Formula	Space group	Case	Theory	Formation energy per atom [eV per atom]	experiment
CaMnTiN3 (calcium manganese titanium nitride)	#63	-	r2SCAN meta-GGA	-1.25	-
CaMn3O4 (calcium manganese oxide)	#18	-	r2SCAN meta-GGA	-2.16	-
SnCd3P2S2	#115	-	r²SCAN+rVV10	-0.47	-
Rb2PaTiTe6	Fm-3m	-	r²SCAN+rVV10	-0.93	-
Ga3P4 (gallium phosphide)	#36	-	r²SCAN+rVV10	-0.39	-
ordered Sr0.5Ca0.5ReO3	#26	-	HSE06 hybrid DFT	-2.14	-
Fr5BiH2 (francium bismuth hydride)	#140	-	r²SCAN+rVV10	-0.32	-
PON	C2	-	r2SCAN meta-GGA	-1.11	PON (alloy, I-42d): formation enthalpy = -371.7 kJ/mol, or -1.284 eV/atom (298 K, high-temperature solution calorimetry in sodium molybdate melt)
AgTiF6 (silver titanium fluoride)	#83	-	r²SCAN+rVV10	-2.77	-
MgTiN2 (magnesium titanium nitride)	#166	-	r2SCAN meta-GGA	-1.56	-
RuTeSe5	#2	non-spin-polarized	r²SCAN+rVV10	-0.08	-
CaSiO2	#11	-	r2SCAN meta-GGA	-2.75	-
In2RuO5 (indium ruthenium oxide)	#12	-	r2SCAN meta-GGA	-1.47	-
AuCrF7 (gold chromium fluoride)	#2	-	r²SCAN+U+rVV10	-1.92	-
Fe-Co compound FeCo2	#139	-	r2SCAN meta-GGA	-0.14	-
CuSn3As5 (copper tin arsenide)	#8	-	r²SCAN+rVV10	-0.05	-
Ir4Ge3 (iridium germanide)	#220	non-spin-polarized	r2SCAN meta-GGA	0.23	-
Ca-Mo compound CaMo	#129	-	r2SCAN meta-GGA	0.33	-
SnV2O5 (tin vanadium oxide)	#194	-	r²SCAN+U+rVV10	-2.06	-
Bi2Se3	Fddd	-	r²SCAN+D4	-0.42	Bi2Se3 (R-3m): formation enthalpy = -33.5 kcal/mol, or -0.291 eV/atom (298 K, high-temperature calorimetry)
Cu3VO6 (copper vanadium oxide)	#2	-	r2SCAN meta-GGA	-1.29	-
Zn2Sc2S5 (zinc scandium sulfide)	#15	-	r²SCAN+rVV10	-1.56	-
ordered Sn0.5Ge0.25Si0.25	#143	-	r2SCAN meta-GGA	0.07	-
Mg2HfV	P4/nmm	-	r2SCAN meta-GGA	0.01	-
Mg2CrBi	Cmmm	-	r²SCAN+rVV10	-0.12	-
Sc2Si (scandium silicide)	#148	-	r2SCAN meta-GGA	-0.70	-
orthorhombic Bi2S3	-	-	r²SCAN+rVV10	-0.44	formation enthalpy = -143.1 kJ/mol (bismuthinite)
VRhOF4	#7	-	r²SCAN+U	-2.35	-
Fe2MoO6	P42/mnm	-	r²SCAN+U	-1.75	-
Zr-Ni-Ag compound ZrNi4Ag	#216	-	r2SCAN meta-GGA	-0.32	-
ordered GaSb0.5As0.5	#122	-	r²SCAN+rVV10	-0.31	-
Ca-Ru-Cu compound Ca3RuCu2	#47	-	r2SCAN meta-GGA	0.00	-